Simulation summary

Task: estimate the DD-PBE0 result for Cu2ZnSiS2Se2 in Fmm2 (at 6 GPa).
Answer: calculated band gap 2.08 eV

Q: What does r2SCAN+D3(BJ) give for monoclinic Ag2 Hg1 S2 Sn1 Te2 in C2?
A: The volume is 28.2 Å³ per atom.

Q: What does HSE06@PBE give for CuAu-ordered Ga₀.₅Al₀.₅N?
A: The calculated smallest direct gap is 4.181 eV.

Q: What does SCAN+rVV10 give for BiO2 in C2/c?
A: The calculated smallest direct gap is 1.637 eV.
Experimentally, it has a band gap of 2.0 eV (powder).

Task: estimate the GFN1-xTB (tight binding) result for GeSi3 in P-4m2 (+2.4% uniaxial strain along [100]).
Answer: volume 22.8 Å³ per atom

Q: What does GGA-PBEsol give for hexagonal Cs1 Li1 Se1 in P6̄m2?
A: The mean electron effective mass is 0.29 electron masses.

Q: What does GGA-PBEsol give for monoclinic ordered Rb₀.₅K₀.₅O in C2/c (+1.5% uniaxial strain parallel to [001])?
A: The energy relative to the unstrained cell is 0.449 meV/atom and the uniaxial stress, positive in tension is 0.484 GPa.

Task: estimate the HSE06 result for tetragonal Al5 Co1 Y1 in P4/mmm (+3% uniaxial strain parallel to [100]).
Answer: lowest optical phonon at the zone centre (negative if imaginary) 147.3 cm⁻¹

Task: estimate the HSE06 result for monoclinic Ga2 S2 Te2 Zn1 in C2.
Answer: mean electron effective mass 0.26 electron masses

Task: estimate the GGA-PBEsol result for monoclinic F6 In1 Sb1 in C2/m (shear strain of +2.25% between the [100] and [010] directions).
Answer: mean electronic relative permittivity 2.787 and long-wavelength refractive index (mean over directions) 1.669

Task: estimate the HISS+SOC result for orthorhombic Ca1 F6 Pb2 in Immm.
Answer: calculated band gap 5.99 eV

Q: What does r²SCAN give for tetragonal Ca1 Sb1 Sr1 in I4/mmm?
A: The lowest optical phonon at the zone centre (negative if imaginary) is 66.62 cm⁻¹.

Q: What does GGA-PBEsol give for orthorhombic Ba2 Rh2 Zn1 in Immm?
A: The bulk modulus is 57 GPa.

Q: What does GGA-PBEsol give for half-Heusler YNiBi (2 GPa)?
A: The lowest optical phonon at the zone centre (negative if imaginary) is 158.7 cm⁻¹, the mean lattice thermal conductivity at 300 K is 9.914 W/(m K) and the mean lattice thermal conductivity at 300 K with a single isotope of each element is 10.02 W/(m K).

Q: What does HSE06 give for orthorhombic Ag1 Mo2 Rh1 in Pmmm?
A: The density of states within about 0.2 eV of the Fermi level is 0.637 states/eV per atom and the mean Fermi velocity is 4.664 10⁵ m/s.

Q: What does r2SCAN+D3(BJ) give for trigonal ordered GaTe₀.₅S₀.₅ in P3̄m1 (shear strain of +2.25% between the [11̄00] and [0001] directions) (remark: without LO-TO splitting)?
A: The highest zone-center phonon frequency is 313 cm⁻¹.

Q: What does optB88-vdW give for trigonal ordered W₀.₅Mo₀.₅S₁.₇₅Se₀.₂₅ in P3m1 (biaxially strained by -1.5% in the (0001) plane)?
A: The calculated smallest direct gap is 1.430 eV.

Task: estimate the BEEF-vdW result for GaSb3N3As in P3m1 (remark: without LO-TO splitting).
Answer: highest zone-center phonon frequency 524 cm⁻¹

Q: What does PBEsol+DMFT give for rhombohedral K1 Rh1 S2 in R3̄m?
A: The largest lasting moment of a d shell in the paramagnet is 0.000 μB and the largest instantaneous moment of a d shell is 1.162 μB.

Q: What does G0W0+BSE give for tetragonal Ag1 Al1 O2 in I4̄2d?
A: The binding energy of the lowest direct exciton is 0.456 eV, the energy of the lowest bright exciton is 2.848 eV and the refractive index at 589 nm with excitons is 1.928.

Q: What does SCAN give for YNiHgGe2 in I-4m2?
A: The density of states within about 0.2 eV of the Fermi level is 0.247 states/eV per atom.

Q: What does PET-OMat-S (machine-learned potential) give for Zr2GeSi2 in C2/c?
A: The shear modulus (Hill average) is 48.26 GPa, the Young's modulus (Hill average) is 126.9 GPa, the Poisson's ratio (Hill average) is 0.315, the longitudinal speed of sound in a polycrystal is 5.517 km/s, the transverse speed of sound in a polycrystal is 2.866 km/s and the elastic Debye temperature is 367.2 K.

Q: What does GGA-PBEsol give for Hg4ZnSe2Te3 in R3m (-2% biaxial strain in the (11-20) plane)?
A: The calculated band gap is 0.00 eV.

Q: What does GGA-PBEsol give for tetragonal Cs1 Mn1 Se2 in I4̄m2?
A: The lowest optical phonon at the zone centre (negative if imaginary) is 66.35 cm⁻¹.

Q: What does rev-vdW-DF2 give for rhombohedral Lu2 Ni3 Ru1 in R3̄m (biaxially strained by -1.2% in the (101̄0) plane)?
A: The density of states within about 0.2 eV of the Fermi level is 0.936 states/eV per atom.

Task: estimate the LDA result for RbLi2Bi in R3m (on the lattice of RbLi2Sb).
Answer: density of states within about 0.2 eV of the Fermi level 0.057 states/eV per atom

Task: estimate the GGA-PBEsol result for cubic Cu1 Sn1 Zr6 in Pm3̄ (remark: without LO-TO splitting).
Answer: highest zone-center phonon frequency 251 cm⁻¹

Q: What does LDA give for trigonal F6 Ge1 Li2 in P3̄1m?
A: The calculated smallest direct gap is 6.216 eV.

Task: estimate the r²SCAN result for Ir2GaAl in P4/mmm.
Answer: resistivity times mean free path, ρλ (in the basal plane) 19.49 10⁻¹⁶ Ω m² and resistivity times mean free path, ρλ (along c) 22.08 10⁻¹⁶ Ω m²

Task: estimate the HSE06 result for cubic Al1 Mn1 Ni1 W1 in F4̄3m (shear strain of +1.5% between the [001] and [110] directions).
Answer: calculated band gap 0.00 eV

Q: What does r²SCAN give for CsSnTeS2 in P1?
A: The formation energy is -0.75 eV per atom.

Q: What does r²SCAN give for trigonal Be1 Cd1 S1 Se1 in P3m1?
A: The volume is 21.1 Å³ per atom.